DFT results

compound; symmetry; case; measured; theory; result
alpha-Sr2VO4; I4/mmm; double counting: following, kelvin: 600; Sr2VO4 (I4/mmm): band gap = 0.2 eV (film, optical conductivity); PBEsol+DMFT at 600 K, paramagnetic; "Eg (DMFT, paramagnetic) 0.0 eV; DMFT mass enhancement 2.2; DMFT Sommerfeld coefficient Cel/T per formula unit 34.3 mJ/(mol K²); largest PM-state long-lived site magnetic moment along one axis calculated with DMFT 0.7 μB; maximum DMFT instantaneous local moment √⟨m_z²⟩ 1.58 μB"
Sr2MgMn2Bi2O2; I4/mmm; u: 5.7, double counting: following, kelvin: 600; -; PBEsol+DMFT at 600 K with U = 5.7 eV, paramagnetic; "Eg (DMFT, paramagnetic) 0.6 eV; largest PM-state long-lived site magnetic moment along one axis calculated with DMFT 4.7 μB; maximum DMFT instantaneous local moment √⟨m_z²⟩ 4.69 μB"
Li3CaMnN3; R-3; j: 0.45, double counting: following, kelvin: 600; Li3CaMnN3 (R-3): band gap = 1.19 eV (powder, diffuse reflectance); PBEsol+DMFT at 600 K with J = 0.45 eV, paramagnetic; "Eg (DMFT, paramagnetic) 0.0 eV; largest PM-state long-lived site magnetic moment along one axis calculated with DMFT 0.9 μB; maximum DMFT instantaneous local moment √⟨m_z²⟩ 1.92 μB"
HfCo5; F-43m; double counting: fixed, kelvin: 600; -; PBEsol+DMFT at 600 K with a fixed double counting, paramagnetic; "Eg (DMFT, paramagnetic) 0.0 eV; largest PM-state long-lived site magnetic moment along one axis calculated with DMFT 1.4 μB; maximum DMFT instantaneous local moment √⟨m_z²⟩ 1.80 μB"
MnNi2Zn2; P4/m; double counting: fixed, kelvin: 600; -; PBEsol+DMFT at 600 K with a fixed double counting, paramagnetic; "Eg (DMFT, paramagnetic) 0.0 eV; largest PM-state long-lived site magnetic moment along one axis calculated with DMFT 3.5 μB; maximum DMFT instantaneous local moment √⟨m_z²⟩ 3.65 μB"
Re3MnRu; C2/m; double counting: fixed, kelvin: 600; -; PBEsol+DMFT at 600 K with a fixed double counting, paramagnetic; "Eg (DMFT, paramagnetic) 0.0 eV; long-time local moment from DMFT 2.4 μB; instantaneous on-site magnetic moment m_inst (DMFT) 2.96 μB"
Fe3GeTe; P-6m2; double counting: fixed, kelvin: 600; -; PBEsol+DMFT at 600 K with a fixed double counting, paramagnetic; "Eg (DMFT, paramagnetic) 0.0 eV; largest PM-state long-lived site magnetic moment along one axis calculated with DMFT 2.2 μB; maximum DMFT instantaneous local moment √⟨m_z²⟩ 2.53 μB"
calcite-type TiBO3; R-3c; double counting: following, kelvin: 600; -; PBEsol+DMFT at 600 K, paramagnetic; "Eg (DMFT, paramagnetic) 1.7 eV; largest PM-state long-lived site magnetic moment along one axis calculated with DMFT 1.0 μB; maximum DMFT instantaneous local moment √⟨m_z²⟩ 1.30 μB"
MnTiI4; P-3m1; double counting: following, kelvin: 300; -; PBEsol+DMFT at 300 K, paramagnetic; "Eg (DMFT, paramagnetic) 1.1 eV; largest PM-state long-lived site magnetic moment along one axis calculated with DMFT 4.9 μB; maximum DMFT instantaneous local moment √⟨m_z²⟩ 4.88 μB"
Sc6Co6Ni16Al; Fm-3m; double counting: fixed, kelvin: 600; -; PBEsol+DMFT at 600 K with a fixed double counting, paramagnetic; "Eg (DMFT, paramagnetic) 0.0 eV; DMFT mass enhancement 2.0; DMFT Sommerfeld coefficient Cel/T per formula unit 171.0 mJ/(mol K²); largest PM-state long-lived site magnetic moment along one axis calculated with DMFT 0.8 μB; maximum DMFT instantaneous local moment √⟨m_z²⟩ 1.56 μB"
Fe2Ni2SiP; P21/m; double counting: fixed, kelvin: 600; -; PBEsol+DMFT at 600 K with a fixed double counting, paramagnetic; "Eg (DMFT, paramagnetic) 0.0 eV; DMFT mass enhancement 2.5; DMFT Sommerfeld coefficient Cel/T per formula unit 51.3 mJ/(mol K²); largest PM-state long-lived site magnetic moment along one axis calculated with DMFT 1.0 μB; maximum DMFT instantaneous local moment √⟨m_z²⟩ 1.90 μB"
V3WMn8Al2Si2; P4/mmm; double counting: fixed, kelvin: 600; -; PBEsol+DMFT at 600 K with a fixed double counting, paramagnetic; "Eg (DMFT, paramagnetic) 0.0 eV; DMFT mass enhancement 1.6; DMFT Sommerfeld coefficient Cel/T per formula unit 58.4 mJ/(mol K²); largest PM-state long-lived site magnetic moment along one axis calculated with DMFT 0.5 μB; maximum DMFT instantaneous local moment √⟨m_z²⟩ 1.94 μB"